DFT results

V2U2CuNaO12 in P2_1 / r2SCANh / V/N: 16.8 Å³/atom
Sn2Mn in I4/mcm / r2SCAN+rVV10 / V/N: 20.6 Å³/atom [experiment: volume 19.94 Å³/atom (157 K, diffraction)]
CoMn2Ti3(PO4)6 in R3 / r2SCAN+U / V/N: 12.4 Å³/atom
Be24Sc2C9N6 in P-31m / r²SCAN / V/N: 7.3 Å³/atom
Al3NbO12P2 in P2/c, no spin / r²SCAN / V/N: 13.8 Å³/atom
NbScO4 in C2/m / r²SCAN / V/N: 13.7 Å³/atom
ScVO4 in Cmcm / r2SCAN+rVV10 / V/N: 12.8 Å³/atom [experiment: ScVO4 (I41/amd): volume 11.79 Å³/atom (296 K, diffraction)]
Sb2TeSe2 in Pnma / r2SCAN+rVV10 / V/N: 29.4 Å³/atom [experiment: Sb2TeSe2 (R3m): volume 28.79 Å³/atom (diffraction)]
RuMgSb in F-43m / r²SCAN / V/N: 19.8 Å³/atom
Al2SrGe2 in P6_3/mmc / r²SCAN / V/N: 23.2 Å³/atom
PtSnTe in Pca21 / r2SCAN+rVV10 / V/N: 23.1 Å³/atom
VNiAgO4 in P4_122 / r2SCAN+rVV10 / V/N: 11.2 Å³/atom